Task: estimate the GFN1-xTB (tight binding) result for Ge3Si6C [Cm, no. 8].
Answer: atomic volume 20.5 A^3/atom

Q: What does optB88-vdW give for TiScMg [P4/nmm, no. 129]?
A: The atomic volume is 20.7 A^3/atom.

Q: What does r²SCAN+D3(BJ)-ATM give for SnKS3 [P-1, no. 2] (-3% (001) biaxial strain)?
A: The atomic volume is 25.7 A^3/atom.

Task: estimate the PET-MAD-S 1.6 (machine-learned potential) result for Sr4Rh4PbSi3 [I4mm] (remark: doubtful: it relaxed to a cell whose proportions differ from the given one's by over 8%).
Answer: atomic volume 23.9 A^3/atom

Q: What does r²SCAN give for CrLu2O6 [I-42m, no. 121]?
A: The atomic volume is 12.8 A^3/atom.

Task: estimate the HSE06 result for NaBa2O3 [Immm, no. 71].
Answer: atomic volume 18.4 A^3/atom

Q: What does PBEsol+D3(BJ) give for PbMg2S3 [P-3m1, no. 164] (+1% (0001) biaxial strain)?
A: The atomic volume is 19.6 A^3/atom.

Task: estimate the r²SCAN+SOC result for Ba2Rh2Si [R-3m].
Answer: atomic volume 30.4 A^3/atom

Q: What does PET-OMat-S (machine-learned potential) give for Ti3ZrHf2N6 [C2/m, no. 12]?
A: The atomic volume is 10.8 A^3/atom.

Q: What does optB88-vdW give for ordered Zn0.5Hg0.5S [I-42d, no. 122]?
A: The atomic volume is 23.5 A^3/atom.

Task: estimate the PBEsol result for Ruddlesden-Popper ZrBa2O4 [I4/mmm, no. 139].
Answer: atomic volume 16.6 A^3/atom
In experiments on ZrBa2O4 (I4/mmm), the volume is 17.16 Å³/atom (diffraction).

Q: What does HSE06 give for germanium dioxide [I41/amd, no. 141]?
A: The atomic volume is 10.3 A^3/atom.
Experimentally, GeO2 (P42/mnm) has a volume of 9.22 Å³/atom (diffraction).